Calculated properties

We ran SevenNet-l3i5 (machine-learned potential) on RbLaTiO4 in I4mm and found that its V/N is 17.1 A^3/atom.
When C54 titanium disilicide (pressurized to 2.5 GPa) is calculated with r²SCAN, the V/N is 13.8 A^3/atom. As measured, TiSi2 (Fddd) at ambient pressure has a volume of 14.14 Å³/atom (diffraction).
We ran rigid-ion Morse (force field) on monoclinic ScAl3O6 in Cm and found that its V/N is 9.8 A^3/atom.
We ran DFT-LDA on rhombohedral Ga2Se2Te in R3m and found that its V/N is 22.4 A^3/atom. In the lab, Ga2Se2Te (I41md) shows a volume of 28.26 Å³/atom (diffraction).
We ran PET-OMAD-S (machine-learned potential) on SnPb2CGe2 in I-4m2 and found that its V/N is 25.8 A^3/atom.
We ran r²SCAN on orthorhombic PdNi6AgIn4 in Pmm2 and found that its V/N is 16.4 A^3/atom.
When Zr3GeO8 in I-42m (+0.8% biaxial strain in the (001) plane) is calculated with GGA-PBE, the V/N is 11.3 A^3/atom. Experimentally, unstrained Zr3GeO8 (I-42m) has a volume of 10.91 Å³/atom (diffraction).
When CuAu-ordered Ga2AsSb in P-4m2 is calculated with DFT-LDA, the V/N is 24.9 A^3/atom.